Calculated properties

CaAu2Ge2 (I4/mmm) / r2SCAN+SOC / average volume per atom 20.3 Å3/atom [expt.: volume 20.08 Å³/atom (diffraction)]